{"compound": "C40 VSi₂", "space_group": "P6₄22", "method": "DFT (r2SCAN)", "E_f [eV/atom]": -0.46, "experimental value": "formation enthalpy = -122.2 kJ/mol, or -0.4222 eV/atom (hexagonal, 298 K)"}
{"compound": "Sn2Ta2O7", "space_group": "Fd-3m", "method": "r2SCAN0", "volume [A^3/atom]": 13.5, "experimental value": "volume = 13.08 Å³/atom (diffraction)"}
{"compound": "orthorhombic ZrLa₂S₅", "space_group": "Pnma", "method": "r2SCAN0", "lattice parameter along the a axis [angstrom]": 11.587, "unit cell dimension b [angstrom]": 8.200, "unit-cell parameter c [angstrom]": 7.429, "experimental value": "a = 11.478, b = 8.201, c = 7.38 Å (100 K, diffraction, on the paper's own axes)"}
{"compound": "cubic MoAg₂O₄", "space_group": "Fd-3m", "method": "revPBE+D3", "remark": "D3 may have made this false", "NAC-corrected ω_max at Γ [cm^-1]": 843}
{"compound": "cubic Cu₃N", "space_group": "Pm-3m", "method": "B3LYP", "E_f [eV/atom]": 0.13, "experimental value": "formation enthalpy = 0.193 eV/atom (298 K)"}
{"compound": "Ni2TiSn", "space_group": "Fm-3m", "method": "LAK", "E_f [eV/atom]": -0.28, "experimental value": "formation enthalpy = -187 kJ/mol, or -0.485 eV/atom (298 K, direct reaction calorimetry)"}
{"compound": "Heusler SnMnNi₂", "method": "PBE+D3", "spin magnetic moment of Ni [μ_B]": 0.24, "spin magnetic moment of Mn [μ_B]": 3.47}
{"compound": "orthorhombic RbYTe₂O₆", "space_group": "Pnma", "method": "DFT (r2SCAN)", "volume [A^3/atom]": 18.2, "experimental value": "volume = 17.90 Å³/atom (298 K, diffraction)"}
{"compound": "hexagonal AgGdGe", "space_group": "P-62m", "method": "vdW-DF3-opt2", "lattice parameter along the a axis [angstrom]": 7.166, "unit-cell parameter c [angstrom]": 4.223, "experimental value": "a = 7.17, c = 4.241 Å (hexagonal ZrNiAl-type, single crystal, 300 K, powder XRD)"}
{"compound": "orthorhombic Sb2Se3", "space_group": "Pnma", "method": "r2SCANh", "calculated E_g^dir [eV]": 1.67, "experimental value": "smallest direct gap = 1.17 eV (orthorhombic, 298 K)"}
{"compound": "Cs2SO4", "space_group": "Pnma", "method": "BLYP", "NAC-corrected ω_max at Γ [cm^-1]": 1066}
{"compound": "willemite-type Zn₂GeO₄", "method": "hybrid DFT (HSE06)", "calculated bandgap [eV]": 4.03, "experimental value": "band gap = 4.9 eV (300 K)"}
{"compound": "jacobsite (Fe₂MnO₄)", "method": "vdW-DF2", "spin magnetic moment of Mn [μ_B]": 3.13, "spin magnetic moment of Fe [μ_B]": 3.61, "experimental value": "ordered moment = 4.6 μB (spinel, powder, for Mn, 4.2 K, mean over tetrahedral A site, about 81% Mn, rest Fe, neutron diffraction), ordered moment = 3.78 μB (spinel, for Fe, 300 K, octahedral B-site average, about 90% Fe, rest Mn, neutron diffraction)"}
{"compound": "CsTi3Bi5", "space_group": "P6/mmm", "method": "SCAN", "elastic stiffness constant C33 [GPa]": 18.4, "elastic stiffness constant C44 [GPa]": 10.3, "elastic stiffness constant C66 [GPa]": 26.1}
{"compound": "Heusler SnTiCo₂", "method": "AM05", "E_f [eV/atom]": -0.41, "experimental value": "formation enthalpy = -154 kJ/mol (powder, 298 K, high-temperature direct synthesis calorimetry)"}
{"compound": "bixbyite In₂O₃", "space_group": "Ia-3", "method": "PBE+D3", "elastic stiffness constant C33 [GPa]": 228, "elastic stiffness constant C44 [GPa]": 57.7, "elastic stiffness constant C66 [GPa]": 57.7}
{"compound": "half-Heusler BiPdLa", "method": "HSE06, corrected for spin-orbit coupling", "calculated bandgap [eV]": 0.23, "experimental value": "band gap = 0.05 eV (polycrystal, Arrhenius slope of high-temperature resistivity)"}
{"compound": "beta-AgI", "method": "BLYP", "volume [A^3/atom]": 39.6, "experimental value": "volume = 34.03 Å³/atom (diffraction)"}
{"compound": "monoclinic NiP₂", "system": "with r2SCAN cell and atomic positions", "method": "DD-RSH-CAM", "calculated E_g^dir [eV]": 1.42, "experimental value": "optical gap = 0.73 eV (300 K, direct)"}
{"compound": "BiAgCs₂Cl₆ double perovskite", "method": "r2SCAN0", "bulk modulus B [GPa]": 28}
{"compound": "δ′-LiAl3", "space_group": "Pm-3m", "method": "vdW-DF2", "bulk modulus B [GPa]": 52}
{"compound": "hcp Sc", "space_group": "P63/mmc", "method": "revPBE+D3", "magnetic moment per atom [Bohr magnetons per atom]": 0.00}
{"compound": "L10 PtFe", "method": "MS2", "longitudinal wave velocity v_l [km s⁻¹]": 4.81, "transverse sound speed c_T [km s⁻¹]": 2.53, "Θ_D [K]": 350, "experimental value": "PtFe (L1_0, P4/mmm): Debye temperature = 340 K (correlated Debye model)"}
{"compound": "thenardite (Na₂SO₄)", "space_group": "Fddd", "method": "PBE0", "E_f [eV/atom]": -1.89, "experimental value": "formation enthalpy = -1388 kJ/mol (α, rhombic, 298 K)"}
{"compound": "alpha-GaAgO₂", "method": "rVV10", "volume [A^3/atom]": 12.7, "experimental value": "GaAgO2 (Pna21): volume = 13.59 Å³/atom (293 K, diffraction)"}
{"compound": "CsCl-type IrSc", "method": "DFT-PBE", "lattice parameter along the a axis [angstrom]": 3.228, "experimental value": "a = 3.206 Å (diffraction)"}
{"compound": "orthorhombic Ni₁₂LaB₆", "space_group": "Cmc2₁", "method": "vdW-DF-cx", "spin magnetic moment of Ni [μ_B]": 0.00}
{"compound": "BiAgCs₂Br₆ double perovskite", "method": "DFT (r2SCAN)", "remark": "the highest polar mode's", "TO phonon frequency at Γ [cm^-1]": 138}
{"compound": "ZrGeO4", "space_group": "I41/a", "method": "r2SCAN+D3", "volume [A^3/atom]": 10.4, "experimental value": "volume = 10.41 Å³/atom (diffraction)"}
{"compound": "xenotime YPO₄", "space_group": "I4₁/amd", "method": "r2SCANh", "E_f [eV/atom]": -3.33}
{"compound": "1T-ZrS2", "space_group": "P-3m1", "method": "BEEF-vdW", "remark": "without LO-TO splitting", "maximum zone-center phonon frequency (no LO-TO splitting) [cm^-1]": 317, "experimental value": "highest zone-centre phonon = 332.7 cm⁻¹ (1T trigonal (phase I), powder, Raman scattering)"}
{"compound": "CaTi2O4-type Cr₂MgO₄", "method": "r2SCANh", "calculated E_g^dir [eV]": 3.67, "experimental value": "Cr2MgO4 (Fd-3m): band gap = 2.98 eV (nanostructure)"}